Computed values

ordered AlP0.5Sb0.5 (R3m), at 2 GPa by LDA -> calculated smallest valence-to-conduction band gap at the same k-point 0.422 eV
Ca6As2Cl3Br3 (Pmmm) by PBEsol -> calculated smallest valence-to-conduction band gap at the same k-point 1.550 eV
Cd3Mg4O7 (Imm2), +1% uniaxial strain along [010], other dimensions held by PBEsol -> calculated smallest valence-to-conduction band gap at the same k-point 1.151 eV
AlN (F-43m) by HSE06 -> calculated smallest valence-to-conduction band gap at the same k-point 5.285 eV [measured: AlN (F-43m): smallest direct gap = 5.93 eV (film, spectroscopic ellipsometry)]
SrZrO3 (P4mm), at 9 GPa by PBE0@PBE -> calculated smallest valence-to-conduction band gap at the same k-point 6.337 eV
LiAgH2O2 (Pma2) by HSE06 -> calculated smallest valence-to-conduction band gap at the same k-point 3.408 eV
thortveitite-type indium germanate (C2/m), at 7.5 GPa by PBEsol+D3(BJ) -> calculated smallest valence-to-conduction band gap at the same k-point 2.115 eV [measured: In2Ge2O7 (C2/m) at ambient pressure: band gap = 4.43 eV]
ordered Zr0.75Hf0.25O2 (P-4m2), +0.75% biaxial strain in the (001) plane by HSE06@PBE -> calculated smallest valence-to-conduction band gap at the same k-point 6.122 eV